Calculated properties

When the (001) surface of VIr2 (I41/amd) (5.8 Å film) is calculated with v2-sregTM, the calculated VBM–CBM gap is 0.0 eV.

When the (0001) facet of rhombohedral Y2Se3 (#167) (thickness t = 9.6 Å) is calculated with TASK, the EA is 3.9 eV.

When the (110) surface of Mn2CoZn (P4mm) (6.0 Å film) is calculated with GGA-PBEsol, the DOS near E_F (about ±0.2 eV) is 0.995 states/eV per atom, the spin polarisation near the Fermi level is 37.73 % and the highest spin magnetic moment among all atomic sites is 3.466 μB.

We ran PET-OMat-S (machine-learned potential) on neutral copper at an interstitial site in trigonal In3As2Sb (#164) (relative to the pure elements, supercell of 24 atoms) and found that its defect formation energy is 0.0 eV.

When the (110) facet of monoclinic Sn5Te6 (#12) (thickness t = 18.6 Å) is calculated with MACE-MPA-0 (machine-learned potential), the surface energy is 0.1 J/m².

We ran vdW-DF2 on monoclinic TaW7As8 (#8) (remark: doubtful: it includes the strain energy of another functional's geometry) and found that its formation energy is 0.3 eV per atom.

We ran MACE-MPA-0 (machine-learned potential) on trigonal SrIrRhO6 (#149) and found that its average volume per atom is 15 Å3/atom.

When a fluorine dopant on an oxygen site (next to 6 Sr) in cubic ordered Sr0.75Ca0.25O (#221) (site fraction 1/16) is calculated with r2SCAN+D4 (remark: doubtful: the moment doesn't fit the electron count, so bands are partly filled on this k-mesh), the net magnetic moment of the simulation cell (spin only) is 0.769 μB and the highest spin magnetic moment among all atomic sites is 0.025 μB.

When the (101) surface of Sc4ZrRu5 (P4/mmm) (12.5 Å film) is calculated with r2SCAN+rVV10, the DOS near E_F (about ±0.2 eV) is 0.762 states/eV per atom.

We ran r²SCAN on tetragonal SrTiO3 and found that its lattice parameter a is 5.528 Å, its length of lattice vector c is 7.838 Å, its mass per unit volume is 5.088 g/cm^3, its mean nearest-neighbor separation is 2.104 Å and its Ti–neighbour distance averaged over the 6 closest atoms is 1.959 Å. When SrTiO3 (I4/mcm) is measured, a = 5.507, c = 7.796 Å (50 K). When SrTiO3 (Pm-3m) is measured, the density is 5.1 g/cm³ (synthetic, specific gravity).

When a (001) film of Ca2CdO3 (about 10 Å thick ({110} on the underlying cubic axes), with Sr for the outermost Ca) is calculated with rMGGAC, the ionization potential (IP) is 2.7 eV.

We ran r²SCAN on a titanium dopant on a hafnium site (site 2 of 2) in rhombohedral Hf2Zr2WC5 (#160) (with 25% titanium) and found that its DOS near E_F (about ±0.4 eV) is 0.210 states/eV per atom.

We ran r²SCAN on a mercury dopant on an indium site (site 3 of 6) in a sheet of ordered In0.75Ga0.25Te0.125Se0.875 (site fraction 1/12) and found that its net magnetic moment of the simulation cell (spin only) is 1 μB and its highest spin magnetic moment among all atomic sites is 0.090 μB.

We ran HSE on the (10-10) facet of trigonal PtB (#164) (thickness t = 10.6 Å) (remark: doubtful: it includes the strain energy of another functional's geometry) and found that its surface energy is 1.7 J/m².

We ran GAM on N substituting for C (next to 1 Hf, 2 Nb and 3 Ta) in Hf2Ta3Nb3C8 (C2/m) (6.25% N) and found that its DOS near E_F (about ±0.4 eV) is 0.311 states/eV per atom.

We ran HSE on the (010) facet of orthorhombic ordered In0.5Ga0.5N (#26) (thickness t = 11.6 Å) and found that its surface energy is 1.5 J/m².